Within DFT-r2SCAN, Zn<sub>9</sub>Rh<sub>2</sub>Ca<sub>3</sub> (Immm) is found to have an imaginary part of the interband dielectric function at 0.5 eV of 112, an imaginary part of the interband dielectric function at 0.75 eV of 66, an imaginary part of the interband dielectric function at 1 eV of 44, an imaginary part of the interband dielectric function at 1.25 eV of 26, an imaginary part of the interband dielectric function at 1.5 eV of 20 and an imaginary part of the interband dielectric function at 2 eV of 15. C<sub>20</sub>H<sub>24</sub>N<sub>2</sub>O<sub>6</sub> (P-1) was studied in r2SCAN+rVV10, where its energy offset between the first and second valence bands equals 0.19 eV. InMnNaCl<sub>4</sub> (P2<sub>1</sub>/m) was studied in r2SCAN+U+rVV10, where its Mn quadrupolar coupling magnitude equals 15.4 MHz, its frequency of the uppermost Mn NQR line equals 4.38 MHz, its EFG tensor eigenvalue V<sub>zz</sub> for In equals -3.31 ×10²¹ V/m², its EFG asymmetry parameter η at the In site equals 0.69, its In quadrupolar coupling magnitude equals 61.8 MHz and its frequency of the uppermost In NQR line equals 9.89 MHz. Within DFT-r2SCAN, Ru<sub>2</sub>FeSc<sub>3</sub> (P4/mmm) is found to have a largest on-site spin moment (sphere-integrated) of 2.78 μ_B. SrCu11 (I41/amd) was studied in DFT-r2SCAN, where its electronic density of states at the Fermi level N(E<sub>F</sub>) equals 0.31 per eV per atom. Within r2SCAN+rVV10 shifted to the HSE06 gap, SnSe2 (I-42d) is found to have a theoretical absorption onset energy minus bandgap of 0.12 eV, a direct absorption onset at α = 10 μm⁻¹ of 2.66 eV, an α at 589 nm (direct transitions only) of 0.93 per μm and an ideal solar cell efficiency η (thickness L = 0.5 μm, direct absorption) of 19.8 %. KTeOF<sub>3</sub> (P4<sub>2</sub>/n) was studied in DFT-r2SCAN, where its n(O 2p) per atom summed over filled states equals 5.0, its occupied O 2p band center relative to the valence band maximum equals -2.33 eV, its n(F 2p) per atom summed over filled states equals 5.7 and its occupied F 2p band center relative to the valence band maximum equals -3.13 eV. Ca6P2N (P21/c) was studied in r2SCAN+rVV10, where its minimum Ca–N interatomic distance equals 2.37 Å and its minimum Ca–P interatomic distance equals 2.87 Å. Within r2SCAN+rVV10, VFe<sub>2</sub>Se<sub>3</sub> (P2<sub>1</sub>/m) is found to have a n(Fe 3d) per atom summed over filled states of 6.6, an occupied Fe 3d band center relative to the valence band maximum of -3.23 eV, a n(V 3d) per atom summed over filled states of 3.9, an occupied V 3d band center relative to the valence band maximum of -2.04 eV, a n(Se 4p) per atom summed over filled states of 4.6 and an occupied Se 4p band center relative to the valence band maximum of -3.69 eV. Ti2Se9 (P-1) was studied in r2SCAN+rVV10 shifted to the HSE06 gap, where its refractive index at 589 nm in a direction 49° from the b axis equals 2.84, its refractive index at 589 nm in a direction 42° from the b axis equals 3.12 and its refractive index for 589 nm light polarised at an angle of 21° to the a-axis equals 4.52. Ge<sub>2</sub>SiSe<sub>4</sub> (P2<sub>1</sub>/c) was studied in r2SCAN+rVV10, where its elastic constant C<sub>46</sub> equals 1.5 GPa. Within DFT-r2SCAN, AlMg<sub>3</sub>Ba<sub>2</sub>Ge<sub>4</sub> (P-4m2) is found to have an E<sub>f</sub> of -0.5 eV per atom. MgCaAsCl (R-3m) was studied in r2SCAN+rVV10 shifted to the HSE06 gap, where its direct absorption onset at α = 1 μm⁻¹ equals 3.39 eV, its theoretical absorption onset energy minus bandgap equals 0.76 eV, its direct absorption onset at α = 10 μm⁻¹ equals 3.85 eV, its α at 589 nm (direct transitions only) equals 0.00 per μm and its ideal solar cell efficiency η (thickness L = 0.5 μm, direct absorption) equals 1.3 %. PtIr<sub>5</sub>Sc<sub>6</sub> (Cmmm) was studied in DFT-r2SCAN, where its magnetization M equals 0.0 μ_B/atom. ZrFeRbSe<sub>3</sub> (P2<sub>1</sub>/m) was studied in r2SCAN+rVV10, where its theoretical smallest direct gap equals 0.35 eV. CrTi<sub>5</sub>P<sub>6</sub>O<sub>24</sub> (P1) was studied in r2SCAN+U, where its rigidity modulus equals 50.5 GPa, its Young's modulus equals 136 GPa, its Poisson's ratio (μ) equals 0.35, its D<sub>calc</sub> equals 3.25 g cm⁻³, its bulk modulus (K) equals 148 GPa and its A^U equals 0.33. Bi<sub>3</sub>AuBa<sub>2</sub> (Pmm2) was studied in r2SCAN+rVV10, where its imaginary part of the interband dielectric function at 0.5 eV equals 18, its imaginary part of the interband dielectric function at 0.75 eV equals 15, its imaginary part of the interband dielectric function at 1 eV equals 20, its imaginary part of the interband dielectric function at 1.25 eV equals 22, its imaginary part of the interband dielectric function at 1.5 eV equals 17 and its imaginary part of the interband dielectric function at 2 eV equals 17. Within r2SCAN+U+rVV10, Cr<sub>2</sub>MgF<sub>12</sub> (P-1) is found to have a bulk modulus B<sub>0</sub> of 26 GPa. Sn<sub>5</sub>Sr<sub>6</sub>N<sub>2</sub> (Pmmn) was studied in DFT-r2SCAN, where its DOS(E<sub>F</sub>) (with SOC) equals 0.13 per eV per atom. C<sub>18</sub>H<sub>14</sub>O (P-1) was studied in r2SCAN+rVV10, where its E<sub>f</sub> equals -0.1 eV per atom. YPTe (Pnma) was studied in DFT-r2SCAN, where its E<sub>f</sub> equals -1.3 eV per atom. Within r2SCAN+U, VCsP<sub>2</sub>O<sub>7</sub> (P2<sub>1</sub>/c) is found to have a band gap pressure coefficient of 8.0 meV/GPa, a theoretical band-gap deformation potential dE_g/d ln V of -0.50 eV, a theoretical direct band gap deformation potential ∂E<sub>g</sub>,dir/∂ln V of -0.37 eV, a fractional change in magnetic moment per fractional change in volume of 0.04 and a bulk modulus (K) of 62.9 GPa. C<sub>6</sub>H<sub>10</sub>O<sub>3</sub> (C2/c) was studied in r2SCAN+rVV10, where its E<sub>f</sub> equals -0.5 eV per atom. Within r2SCAN+U, MnLaO<sub>3</sub> (Pm-3m) is found to have a cell volume per atom of 12 Å³/atom. In experiments on MnLaO3 (Pnma), the volume is 12.12 Å³/atom (diffraction). Within DFT-r2SCAN, Zr<sub>10</sub>GeSb<sub>6</sub> (P-31m) is found to have a width of the photon-energy range with hyperbolic dispersion of 0.00 eV and an average interband dielectric loss factor ε″ over the 800–2500 nm band of 39. Within DFT-r2SCAN, CaHfRh (P4/nmm) is found to have a ħω_p (intraband, unscreened) of 3.04 eV, a minimum unscreened ħω_p over polarizations of 2.05 eV, a lowest plasmon energy of 12.03 eV, a plasmonic quality factor −ε<sub>1</sub>/ε<sub>2</sub> at 633 nm of 0.13, a solar absorptance α<sub>s</sub> (opaque) of 50 % and a luminous transmittance T<sub>lum</sub> for a 10 nm thin film of 36 %. Within DFT-r2SCAN, CaPtAl9 (P63/mmc) is found to have an electronic density of states at the Fermi level N(E<sub>F</sub>) of 0.29 per eV per atom. chalcopyrite CuBSe2 (I-42d) was studied in r2SCAN shifted to the HSE06 gap, where its n<sub>⊥c</sub> (λ = 589 nm) equals 3.08 and its refractive index along the c axis at 589 nm equals 3.06. Mo<sub>3</sub>Er<sub>2</sub>Si<sub>4</sub> (P2<sub>1</sub>/c) was studied in DFT-r2SCAN, where its mean atoms-in-molecules (AIM) basin volume for Er equals 14.6 Å3, its mean atoms-in-molecules (AIM) basin volume for Mo equals 16.6 Å3 and its mean atoms-in-molecules (AIM) basin volume for Si equals 17.4 Å3. Zn<sub>3</sub>Pt<sub>2</sub>Sr<sub>4</sub> (C2/m) was studied in DFT-r2SCAN, where its Sr 4d projected DOS at the Fermi level (states/eV per Sr atom) equals 0.65, its Pt 5d projected DOS at the Fermi level (states/eV per Pt atom) equals 0.15 and its Zn 3d projected DOS at the Fermi level (states/eV per Zn atom) equals 0.006. TbNaF<sub>4</sub> (I4<sub>1</sub>/amd) was studied in DFT-r2SCAN, where its electron DOS mass m<sub>de</sub> equals 0.55 m0, its N<sub>C</sub> (300 K) equals 1e+19 cm^-3, its E<sub>CB2</sub> − E<sub>CB1</sub> equals 0.38 eV, its effective mass of a hole (m*<sub>h</sub>) equals 3.1 m0, its m<sub>dh</sub>* equals 3.1 m0 and its N<sub>V</sub> (300 K) equals 1.4e+20 cm^-3. Within r2SCAN+rVV10, K2SiSeS2 (C2/m) is found to have an electron DOS mass m<sub>de</sub> of 1.0 m0, a N<sub>C</sub> (300 K) of 2.6e+19 cm^-3, an E<sub>CB2</sub> − E<sub>CB1</sub> of 0.89 eV, an effective mass of a hole (m*<sub>h</sub>) of 2.2 m0, a m<sub>dh</sub>* of 2.6 m0 and a N<sub>V</sub> (300 K) of 1.1e+20 cm^-3.